First-principles data

Q: What does PBE give for CaCuOS (space group Cmcm)?
A: The V/N is 15.5 Å3/atom.

Q: What does PBE give for Ti₃CoSi₄ (space group Pm)?
A: The V/N is 14.1 Å3/atom.

Q: What does PET-OMAD-S (machine-learned potential) give for magnesium germanium nitride (space group R3m)?
A: The V/N is 12.0 Å3/atom.

Q: What does PET-OMAD-S (machine-learned potential) give for HfZrO4 (space group P21) (+2.4% biaxial strain in the (001) plane)?
A: The V/N is 11.4 Å3/atom.

Q: What does PET-OMat-S (machine-learned potential) give for MoMnN (space group F222)?
A: The V/N is 10.9 Å3/atom.

Task: estimate the AM05 result for Mo2Co (space group Fm-3m).
Answer: V/N 15.1 Å3/atom

Task: estimate the BLYP result for GeHfO4 (space group Cmmm).
Answer: V/N 11.7 Å3/atom
Measurements on GeHfO4 (I41/a) find a volume of 10.34 Å³/atom (diffraction).

Task: estimate the PET-MAD-S 1.6 (machine-learned potential) result for tungstia (space group P4̄2₁m).
Answer: V/N 13.9 Å3/atom
Measurements on WO3 (P21/c) find a volume of 13.24 Å³/atom (diffraction).